First-principles data

MVS predicts that FeNbO<sub>4</sub> (ferric niobate) (space group Pnc2, no. 30) (lattice parameters set to ScNbO<sub>4</sub> values) has a largest local magnetic moment (spin contribution) of 4.187 μ_B. DFT-r2SCAN gives CdMnCr<sub>4</sub>Se<sub>8</sub> (cadmium manganese chromium selenide) (space group F-43m, no. 216) a largest local magnetic moment (spin contribution) of 4.397 μ_B. mBEEF predicts that Ba<sub>2</sub>CaRuSe<sub>6</sub> (barium calcium ruthenium selenide) (space group I4/m, no. 87) has a largest local magnetic moment (spin contribution) of 0.000 μ_B. WC predicts that Rb<sub>2</sub>V<sub>2</sub>Br<sub>5</sub>Cl (space group Amm2, no. 38) (remark: not the ground state) has a largest local magnetic moment (spin contribution) of 2.499 μ_B. DFT-HSE06 gives NiV<sub>2</sub>O<sub>6</sub> (nickel(II) metavanadate) (space group C2/m, no. 12) a largest local magnetic moment (spin contribution) of 1.612 μ_B. DFT-PBEsol predicts that In<sub>2</sub>MnZnF<sub>6</sub> (indium manganese zinc fluoride) (space group Fm-3m, no. 225) (ε<sub>biax</sub> = +2% in the (110) plane) has a largest local magnetic moment (spin contribution) of 4.330 μ_B, a total energy per atom referenced to zero strain of 3.399 meV/atom and an average of the two in-plane principal stresses (tension taken as positive) of 1.862 GPa. r2SCAN+rVV10 predicts that In<sub>2</sub>MnSnS<sub>4</sub> (indium manganese tin sulfide) (space group I-42m, no. 121) has a largest local magnetic moment (spin contribution) of 4.348 μ_B. WC gives CuV<sub>2</sub>O<sub>6</sub> (copper(II) metavanadate) (space group P-1, no. 2) (+1% uniaxial strain parallel to [001]) a largest local magnetic moment (spin contribution) of 0.551 μ_B. As measured, unstrained CuV2O6 (triclinic, P-1) has an ordered moment of 0.72 μB (for Cu, 0 K, powder neutron diffraction with NMR extrapolation). DFT-PBEsol predicts that RbCrF6 (space group R-3) has a largest local magnetic moment (spin contribution) of 0.875 μ_B. DFT-PBEsol gives RbCeS2 (space group R-3m) (+1.2% uniaxial strain along [1-100]) a largest local magnetic moment (spin contribution) of 0.908 μ_B, a total energy per atom referenced to zero strain of 0.756 meV/atom and a longitudinal stress in uniaxial tension (+) or compression (−) of 0.724 GPa. DFT-HSE06 gives Mo<sub>2</sub>ZrS<sub>3</sub>Te<sub>3</sub> (space group P3m1, no. 156) (lattice parameters set to Hf<sub>2</sub>ZrS<sub>3</sub>Te<sub>3</sub> values) a largest local magnetic moment (spin contribution) of 2.199 μ_B. PBEsol0 gives MgMn<sub>3</sub>STe<sub>3</sub> (space group Amm2, no. 38) (remark: not the ground state) a largest local magnetic moment (spin contribution) of 4.561 μ_B.